First-principles data

At the HSEsol level, Ti2NbGe2Si4 (C222, No. 21) shows a volume of 14.3 Å^3/atom.

At the BEEF-vdW level, BaSrGa2Al2 (P4mm) shows a volume of 27.0 Å^3/atom.

According to MACE-MPA-0 (machine-learned potential), Ni2In (Fd-3m, No. 227) has a volume of 14.1 Å^3/atom. Experiment gives Ni2In (P63/mmc) a volume of 13.56 Å³/atom (diffraction).

At the HSE06 level, TiAu4 (I4/m, No. 87) (-0.75% [100] uniaxial strain) shows a volume of 16.9 Å^3/atom.

At the LDA level, NaCl-type ScSe (+1.5% (110) biaxial strain) shows a volume of 19.4 Å^3/atom. In the lab, unstrained ScSe (Fm-3m) shows a volume of 20.09 Å³/atom (diffraction).

According to r2SCAN+SOC, La2Pd2SnAs (P-6m2, No. 187) (at a pressure of 2 GPa) has a volume of 23.8 Å^3/atom.

According to HSE06, W2GaC (P63/mmc, No. 194) has a volume of 13.2 Å^3/atom.

At the PBEsol level, ScVB4 (P6/mmm) shows a volume of 8.6 Å^3/atom.

At the AM05 level, Cs2Rb2K3NaS4 (Fmm2) shows a volume of 34.2 Å^3/atom.

At the EAM (force field) level, A15 Mo3Pt (Pm-3n) shows a volume of 16.0 Å^3/atom. When it is measured, the volume is 15.50 Å³/atom (diffraction).

According to PET-OMAD-S (machine-learned potential), LaAl (Pm-3m, No. 221) has a volume of 26.0 Å^3/atom.

At the PBEsol level, WRhNi4 (F-43m, No. 216) shows a volume of 11.5 Å^3/atom.

According to optB88-vdW, Sn2AsPS6 (R3) has a volume of 25.6 Å^3/atom.

At the r2SCAN+rVV10 level, SnW2Se6 (C2/m, No. 12) shows a volume of 23.1 Å^3/atom.

At the LDA level, NaHSe (R-3m) shows a volume of 17.5 Å^3/atom.

At the r2SCAN level, MnCu (P4/mmm, No. 123) (remark: doubtful: it relaxed to a cell whose proportions differ from the given one's by over 8%) shows a volume of 12.9 Å^3/atom.

According to PET-OMat-S (machine-learned potential), YPd2ZnGa2 (P-3m1, No. 164) has a volume of 17.9 Å^3/atom.

According to HSE06, Rb2VF4 (I4/mmm, No. 139) (-1% (001) biaxial strain) has a volume of 17.2 Å^3/atom.

At the PET-MAD-S 1.6+D3(BJ) (machine-learned potential) level, Cs2AgRhF6 (Fm-3m, No. 225) shows a volume of 17.1 Å^3/atom.

According to SevenNet-0 (machine-learned potential), antiperovskite Co3MgC has a volume of 10.7 Å^3/atom.

According to PBEsol, CuHgInTe3 (P1) has a volume of 31.1 Å^3/atom.

At the r2SCAN level, TiMo6 (R-3m) shows a volume of 15.6 Å^3/atom.

At the r2SCAN+D3(BJ) level, HfPbSe3Te (P3m1, No. 156) (+1.6% (0001) biaxial strain) shows a volume of 28.5 Å^3/atom.

According to PBEsol, CoIrGe2 (Pmn21, No. 31) (-1% [010] uniaxial strain) has a volume of 14.2 Å^3/atom.